{"compound": "Ba2SbH", "space_group": "I-42d, No. 122", "method": "DFT (PBE)", "density ρ [g/cm^3]": 4.82, "energy above the convex hull of competing phases [meV atom⁻¹]": 165, "atomization energy per atom [eV per atom]": 2.87}
{"compound": "CsBeAuS2", "space_group": "Fmmm, No. 69", "method": "HSEsol", "E_f [eV per atom]": -0.95}
{"compound": "LiCuO2", "space_group": "R-3m", "method": "r2SCAN+rVV10", "calculated electronic band gap [eV]": 1.04}
{"compound": "La8Mg3NiMn4O24", "space_group": "R-3", "method": "r2SCAN+rVV10", "magnetic moment [Bohr magnetons per atom]": 0.20}
{"compound": "Si3B4O12", "space_group": "R3, No. 146", "method": "HSE06 hybrid DFT", "calculated electronic band gap [eV]": 7.87}
{"compound": "MgAuIn", "space_group": "R-3m, No. 166", "method": "r2SCAN meta-GGA", "atomic volume [Å³ per atom]": 22.5}
{"compound": "UFeSi2", "space_group": "Immm", "method": "r2SCAN meta-GGA", "calculated electronic band gap [eV]": 0.00}
{"compound": "NaGeTaO5", "space_group": "C2/c", "method": "DFT (PBE)", "atomic volume [Å³ per atom]": 13.4, "measured": "volume = 12.84 Å³/atom (diffraction)"}
{"compound": "Zr2MnSi2", "space_group": "P4/mbm", "method": "r2SCAN meta-GGA", "atomic volume [Å³ per atom]": 17.1}
{"compound": "GdSc2", "space_group": "P6/mmm, No. 191", "method": "DFT (PBE)", "atomic volume [Å³ per atom]": 27.0}
{"compound": "Ba2MgCoO6", "space_group": "Fm-3m, No. 225", "method": "r2SCAN meta-GGA", "E_f [eV per atom]": -2.11}
{"compound": "Ti3Tc", "space_group": "Fm-3m, No. 225", "method": "r2SCAN meta-GGA", "largest atomic magnetic moment [Bohr magnetons]": 1.16, "Js [T]": 0.52, "modulus of the electron spin polarization P(EF) [%]": 14}
{"compound": "BaMnSb2", "space_group": "I4/mmm, No. 139", "method": "r2SCAN meta-GGA", "density ρ [g/cm^3]": 5.84, "atomization energy per atom [eV per atom]": 3.40, "DOS(EF) [per eV per atom]": 0.135}
{"compound": "KB2F7", "space_group": "C2", "method": "DFT (PBE)", "calculated electronic band gap [eV]": 7.67}
{"compound": "K2Au2In", "space_group": "Immm, No. 71", "method": "r2SCAN meta-GGA", "atomic volume [Å³ per atom]": 29.7}
{"compound": "double perovskite Ba2CoMoO6", "method": "r2SCAN+U", "density ρ [g/cm^3]": 6.56, "energy above the convex hull of competing phases [meV atom⁻¹]": -36}
{"compound": "VCl4", "space_group": "P-43m", "method": "r2SCAN+rVV10", "E_f [eV per atom]": -1.45}
{"compound": "Rb2LiAlF6", "space_group": "Fm-3m, No. 225", "system": "share: 45", "method": "PBE0 with 45% exact exchange", "PBE0 bandgap (45% HF exchange) [eV]": 13.19}
{"compound": "PbThO3", "space_group": "Pm-3m, No. 221", "method": "HSE06 hybrid DFT", "calculated electronic band gap [eV]": 1.95}
{"compound": "MoO2Cl2·H2O", "space_group": "Pmn21", "method": "r2SCAN+D4", "E_f [eV per atom]": -1.44, "measured": "MoO2Cl2(H2O) (phase not stated): formation enthalpy = -245.4 kcal/mol (298 K)"}
{"compound": "Sm2Rh2In", "space_group": "P4/mbm", "system": "element: H", "method": "r2SCAN meta-GGA", "avg. E_bind of H inserted into the host [eV]": 0.51}
{"compound": "chalcopyrite MgSiN2", "method": "derived from the RPA on formation and cohesion (on PBEsol's orbitals)", "E_form(RPA) normalised by the number of N atoms [eV]": -2.49}
{"compound": "Na4SiO4", "space_group": "I-4", "method": "r2SCAN meta-GGA", "density ρ [g/cm^3]": 2.25, "energy above the convex hull of competing phases [meV atom⁻¹]": 165, "atomization energy per atom [eV per atom]": 4.37, "measured": "Na4SiO4 (hexagonal): density = 2.5 g/cm³"}
{"compound": "LiH6AsO6", "space_group": "P2_1, No. 4", "method": "r2SCAN+rVV10", "density ρ [g/cm^3]": 3.09, "atomization energy per atom [eV per atom]": 3.86}
{"compound": "LiBaSb", "space_group": "P6_3/mmc, No. 194", "method": "DD-RSH-CAM with spin-orbit coupling", "calculated DD-RSH-CAM minimum direct gap minus fundamental gap [eV]": 0.19}
{"compound": "LiF3", "space_group": "R-3m, No. 166", "method": "DFT (PBE)", "density ρ [g/cm^3]": 2.25, "energy above the convex hull of competing phases [meV atom⁻¹]": 41, "atomization energy per atom [eV per atom]": 2.70}
{"compound": "NaAlF4", "space_group": "Cmcm, No. 63", "method": "DFT (PBE)", "calculated electronic band gap [eV]": 6.66}
{"compound": "Rb2NaAu3Bi2", "space_group": "R3m, No. 160", "method": "HSE06 hybrid DFT", "calculated lowest direct bandgap [eV]": 1.09}
{"compound": "CuZnFe4O8", "space_group": "Cm, No. 8", "method": "r2SCAN+U", "magnetic moment [Bohr magnetons per atom]": 0.79, "measured": "Cu0.5Zn0.5Fe2O4 (alloy, Fd-3m): saturation moment per atom = 0.671 μB"}
{"compound": "Mn2SbTe", "space_group": "Pnma", "method": "r2SCAN meta-GGA", "magnetic moment [Bohr magnetons per atom]": 0.00}
{"compound": "CsMnAu4Ga3", "space_group": "P1, No. 1", "method": "r2SCAN meta-GGA", "bulk elastic modulus [GPa]": 64}
{"compound": "Ti3MoC2Se2", "space_group": "P2_1/m, No. 11", "method": "DFT (PBE)", "G [GPa]": 100, "Young's modulus [GPa]": 249}